1. monoclinic TiSeTe (Pm, no. 6): optB88-vdW computed VBM–CBM gap 0.0 eV
2. rhombohedral ordered GaTe0.5Se0.5 (R-3m, no. 166), ε_biax = -2% in the (11-20) plane: DFT (PBE) computed VBM–CBM gap 0.0 eV; vs lab value: GaTe0.5Se0.5 (alloy, monoclinic, C2/m): band gap = 1.8 eV (nanostructure, photoluminescence)
3. rhombohedral Sr3P2O8 (R-3m, no. 166), keeping the Ba3P2O8 lattice: PBE0@PBE computed VBM–CBM gap 7.3 eV
4. monoclinic GeSi2N4 (Pm, no. 6), +0.5% uniaxial strain parallel to [100]: HSE06@PBE computed VBM–CBM gap 5.0 eV
5. bayerite H3AlO3, ε_biax = -2% in the (100) plane: PBE0@PBE computed VBM–CBM gap 8.4 eV
6. tetragonal YAlO3 (yttrium orthoaluminate) (I4/mcm, no. 140): B3LYP+D3(BJ)-ATM computed VBM–CBM gap 5.7 eV
7. orthorhombic V2Nb2CN3 (Imm2, no. 44), +3% uniaxial strain parallel to [001]: LDA (VWN) computed VBM–CBM gap 0.0 eV
8. 4H-zinc sulfide, under biaxial strain of +1.6% in the (0001) plane, other dimensions fixed: HSE06@PBE computed VBM–CBM gap 3.0 eV; vs lab value: unstrained ZnS (4H, P63mc): band gap = 3.85 eV
9. monoclinic ordered Nb0.8Ta0.2N (C2/m, no. 12): DFT (PBE) computed VBM–CBM gap 0.0 eV
10. InGaAl2O6 (R3), +1.5% biaxial strain in the (0001) plane, other dimensions held: DFT (PBEsol) computed VBM–CBM gap 2.9 eV
11. monoclinic zirconia, -1.2% uniaxial strain parallel to [100]: DFT (PBEsol) computed VBM–CBM gap 3.6 eV; vs lab value: unstrained ZrO2 (P21/c): band gap = 5.5 eV
12. rhombohedral ordered Si0.5Sn0.5 (R-3m, no. 166): HSE06@PBE computed VBM–CBM gap 0.8 eV
13. trigonal LuYLa2O6 (P3m1, no. 156): HSE06@PBE computed VBM–CBM gap 6.0 eV
14. rhombohedral ZrGeSi4N8 (R3m, no. 160): WC computed VBM–CBM gap 1.3 eV
15. quartz (silica) (P3221, no. 154): PBE0@PBE computed VBM–CBM gap 8.3 eV; vs lab value: band gap = 9.0 eV (quartz, approximate)
16. monoclinic ordered W0.5Mo0.5Se1.75Te0.25 (Pm, no. 6), under biaxial strain of +2% in the (001) plane, other dimensions fixed: PBE0@PBE computed VBM–CBM gap 1.8 eV
17. Zr3CN2 (Immm): revTPSS computed VBM–CBM gap 0.0 eV
18. monoclinic ordered In0.25Al0.75N (C2/m, no. 12): DFT-LDA computed VBM–CBM gap 1.9 eV
19. monoclinic ordered GeS0.25Se0.5Te0.25 (Pm, no. 6): GW (G0W0 from PBE) computed VBM–CBM gap 0.8 eV
20. cubic AlSb (aluminum antimonide) (F-43m, no. 216), under biaxial strain of -3.6% in the (001) plane, other dimensions fixed: HSE06@PBE computed VBM–CBM gap 1.6 eV; vs lab value: unstrained AlSb (sphalerite, F-43m): band gap = 1.6 eV (298 K)
21. Ge5SiN8 (F-43m), +1.5% uniaxial strain along [001]: HSE06@PBE computed VBM–CBM gap 2.9 eV
22. ZrMo3S8 (P-6m2): GFN1-xTB (tight binding) (remark: doubtful: it relaxed to a cell whose proportions differ from the given one's by over 8%) computed VBM–CBM gap 0.7 eV
23. orthorhombic Ni3Cs2P2I2 (Fmm2, no. 42), ε_biax = +0.5% in the (100) plane: DFT-LDA computed VBM–CBM gap 1.1 eV
24. SiC (P3m1), at 0.5 GPa: DFT-LDA computed VBM–CBM gap 0.0 eV; vs lab value: SiC (2H, P63mc) at ambient pressure: band gap = 3.3 eV